Ge4N4OS (Cm), uniaxial strain ε = +2% along [010] by PBE+D3 (remark: doubtful) → harmonic average of the effective mass of holes over crystal directions 2.071 m₀
Ta2WC3 (C2/m), (001) plane strained biaxially by -1% by GGA-PBEsol → mean atomic volume 10.6 A^3/atom
R8 Ge (R-3) by PET-MAD-S 1.6 (machine-learned potential) → mean atomic volume 20.9 A^3/atom; vs observed: Ge (Fd-3m): volume = 22.64 Å³/atom (298 K, diffraction)
Ga2AsBr (R3m) by rev-vdW-DF2 → ΔE_f -0.33 eV atom⁻¹
NiMn (R-3m) by AM05 → computed E_g 0.00 eV; vs observed: NiMn (L1_0, P4/mmm): band gap = 0 eV (a metal, no gap)
Na2Si2Se5 (Cmcm), (100) plane strained biaxially by -0.75% by GGA-PBEsol → first-shell Na bond distance (max.) 3.129 Å, relative change in the (100) interplanar spacing 0.634 %
HfNb3N4 (P-6m2) by PET-OMAD-S (machine-learned potential) → elastic stiffness constant C44 153.4 GPa
Ga3AlSb4 (P-4m2) by PET-MAD-S 1.6 (machine-learned potential) → compression modulus 49 GPa
InGa3Se4 (P3m1) by HSE06@PBE → computed E_g 1.24 eV
Sc2AlN3 (I4/mmm), uniaxial strain ε = +3% along [110] by optB86b-vdW → computed E_g 0.24 eV
Ge3Si (P3m1), (0001) plane strained biaxially by -1.2% by MACE-MPA-0 (machine-learned potential) → E_strained − E_unstrained 3.729 meV/atom, mean in-plane stress σ_∥ (positive = tensile) -2.233 GPa
Cd3HgZn2Se6 (Cm), constrained to the Cd3HgZn2S6 lattice by HSE06@PBE → computed minimum direct band gap 1.461 eV
HfReS2Se2 (P3m1) by LDA → total density of states (TDOS) at E_F 0.600 states/eV per atom
TaV3O8 (Pmmm) by GGA-PBE → crystal density 5.995 g/cm3, avg. NN distance r_NN 1.972 Å, a-axis length 2.955 Å, length of lattice vector b 6.559 Å, unit-cell parameter c 6.600 Å, average distance from the V site to its 6 nearest neighbors 1.975 Å
Al3BN4 (P-43m) by LDA → computed minimum direct band gap 3.301 eV
Mn2Co2V2O9 (P-3c1) by PBE+U → mean atomic volume 10.8 A^3/atom
LaVO3 (Pnma), no spin by GGA-PBE (remark: doubtful) → ΔE with respect to the FM-initialized state 263.3 meV per V atom
CoW (Pmma) by GGA-PBEsol → density of states N(E) averaged over approximately E_F ± 0.2 eV 0.853 states/eV per atom, average Fermi velocity 3.756 10⁵ m/s
body-centered cubic potassium by r²SCAN → elastic stiffness constant C44 2.68 GPa, Voigt-Reuss-Hill Poisson ratio ν_VRH 0.335; vs observed: C44 = 1.88 GPa (single crystal, 298 K, adiabatic), Poisson's ratio = 0.35 (bcc, polycrystal, derived from measured elastic moduli)
In2ScAlN4 (Cm) by r²SCAN+rVV10 → mean atomic volume 13.8 A^3/atom
In2Cu (Fm-3m), uniaxial strain ε = +0.8% along [001] by PET-OMat-S (machine-learned potential) → mean atomic volume 21.6 A^3/atom
FeCo3 (Pmm2), (001) plane strained biaxially by -1% by GGA-PBEsol → net magnetic moment μ 1.73 μB per atom
HfZrGeSiO8 (I-4), (001) plane strained biaxially by +1.6% by GGA-PBE → E_strained − E_unstrained 7.316 meV/atom, mean in-plane stress σ_∥ (positive = tensile) 6.875 GPa
face-centered cubic magnesium by optB88-vdW → mean atomic volume 22.8 A^3/atom; vs observed: Mg (P63/mmc): volume = 23.79 Å³/atom (diffraction)